Computed values

[HSE] Ba₂In₂O₅ (I4̄2m, tetragonal): computed Eg (direct) = 3.317 eV [expt.: Ba2In2O5 (Ima2): optical gap = 2.94 eV (at an unstated temperature, by diffuse reflectance spectroscopy, on a polycrystal)]
[mBEEF] Br₆HgPdTl₂ (C2/m, monoclinic): computed Eg (direct) = 1.715 eV
[DD-r²SCANH] In3GaAl2N6 (P3m1), +1.2% biaxial strain in the (0001) plane: computed Eg (direct) = 1.996 eV
[DD-r²SCANH] Ca₂F₂S (P3̄m1, trigonal): computed Eg (direct) = 5.920 eV
[r²SCAN+rVV10] Hf₃PtS₃Se₅ (P3m1, trigonal), (0001) plane strained biaxially by -2% (remark: doubtful: the gap is so narrow that the bands may be crossed or inverted): computed Eg (direct) = 1.130 eV
[r²SCAN] ordered In₀.₂₅Al₀.₇₅P₀.₅Sb₀.₅ (Cm, monoclinic), with the lattice vectors of GaAl₃P₂Sb₂: computed Eg (direct) = 1.412 eV
[HSE] PdP2 (C2/c): computed Eg (direct) = 1.378 eV
[N12-SX] In3GaSe2S2 (R3m), -1% biaxial strain in the (0001) plane: computed Eg (direct) = 1.817 eV
[GGA-PBEsol] ordered Ge₀.₂₅Sn₀.₇₅O₂ (Pmmm, orthorhombic), with the lattice vectors of HfSn₃O₈ (remark: doubtful: the gap is so narrow that the bands may be crossed or inverted): computed Eg (direct) = 0.086 eV
[HSE] ordered In₀.₂₅Al₀.₇₅P₀.₇₅Sb₀.₂₅ (Pmm2, orthorhombic), +3% biaxial (001) strain at constant perpendicular cell length: computed Eg (direct) = 1.562 eV, strain energy Es = 21.28 meV atom⁻¹, average in-plane stress (tensile positive) = 4.499 GPa
[r²SCAN+D3(BJ)] wurtzite BN, (112̄0) plane strained biaxially by -1%: computed Eg (direct) = 8.967 eV [expt.: BN (hexagonal (layered), P63/mmc): smallest direct gap = 6.42 eV (film, 300 K, photocurrent excitation spectroscopy)]
[HSE] AsLi₂Tl (Fm3̄m, cubic), with the lattice vectors of Li₂TlSb (remark: doubtful: the gap is so narrow that the bands may be crossed or inverted): computed Eg (direct) = 0.088 eV